With PBE, we obtain for monoclinic HfZrGe2O8 (space group Cm) (same cell size and shape as HfZrTi2O8) a mean electron effective mass of 0.56 electron masses.
Calculations on orthorhombic WSnS4 (space group Cmmm) (same cell size and shape as VSnS4) with PBEsol yield a density of states within about 0.2 eV of the Fermi level of 0.586 states/eV per atom.
Calculations on elpasolite Rb2NaFeF6 with MACE-MPA-0 (machine-learned potential) yield a volume of 16.6 Å³ per atom. Experiment gives it a volume of 15.15 Å³/atom (293 K, diffraction).
With PET-OMAD-S (machine-learned potential), we obtain for lonsdaleite Ge a shear modulus (Hill average) of 41.85 GPa, a Young's modulus (Hill average) of 102.0 GPa, an elastic constant C11 of 119.8 GPa, an elastic constant C12 of 33.97 GPa, an elastic constant C13 of 26.68 GPa and an elastic constant C33 of 129.0 GPa. Measurements on Ge (Fd-3m) find a shear modulus of 54.5 GPa (isotropic aggregate from single-crystal elastic constants) and a Young's modulus of 133 GPa (polycrystal, 298 K).
Calculations on YbMn2SbBi (space group P3m1) (+0.8% uniaxial strain along [0001]) with MACE-MPA-0 (machine-learned potential) yield an energy relative to the unstrained cell of 0.207 meV/atom and a uniaxial stress, positive in tension of 0.320 GPa.
With LDA, we obtain for CsCuS2 (space group Cmcm) (remark: doubtful) a hole mass (harmonic mean over directions) of 1.709 m_e.
With PBEsol, we obtain for Pd3CuSn4 (space group P-3m1) a computed band gap of 0.00 eV.
Calculations on PdMnS2 (space group Pmm2) with PET-OMat-S (machine-learned potential) (remark: not the ground state) yield a volume of 19.3 Å³ per atom.
Calculations on rhombohedral HfNbC2 (space group R-3m) with r²SCAN yield a density of states within about 0.2 eV of the Fermi level of 0.251 states/eV per atom.
With MACE-MPA-0 (machine-learned potential), we obtain for cubic Co2ZnC (space group Fm-3m) a volume of 10.0 Å³ per atom.
Calculations on rhombohedral Cd5SSe2Te2 (space group R3m) (-3% (0001) biaxial strain) with PET-OMat-S (machine-learned potential) yield an energy relative to the unstrained cell of 13.17 meV/atom and a mean in-plane stress, positive in tension of -2.299 GPa.
Calculations on MoC (space group P63/mmc) with PET-MAD-S 1.6 (machine-learned potential) yield a formation energy of -0.04 eV per atom. Experiment gives MoC (phase not stated) a formation enthalpy of -2 kcal/mol (298 K).
With SevenNet-l3i5 (machine-learned potential), we obtain for trigonal Nb4BPSe2 (space group P-3m1) (remark: doubtful: it relaxed to a cell whose proportions differ from the given one's by over 8%) a bulk modulus of 135 GPa.
Calculations on GaAlO3 (space group Cm) (-3% biaxial strain in the (010) plane) with PBE yield a lattice constant a of 11.82 Å, a lattice constant b of 3.065 Å, a lattice constant c of 5.619 Å, a density of 4.863 g/cm³, a mean distance to the nearest neighbour of 1.817 Å and a shortest distance from O to its first shell of neighbours of 1.763 Å.
With MACE-MPA-0 (machine-learned potential), we obtain for hexagonal Cu3Sn (space group P6_3/mmc) (+1.5% strain applied along the [1-100] axis) a volume of 14.6 Å³ per atom. As measured, unstrained Cu3Sn (Cmcm) has a volume of 14.27 Å³/atom (293 K, diffraction).
With bond-order (force field), we obtain for wurtzite GaAs (external pressure of 1 GPa) a volume of 22.4 Å³ per atom. In the lab, GaAs (F-43m) at ambient pressure shows a volume of 22.59 Å³/atom (diffraction).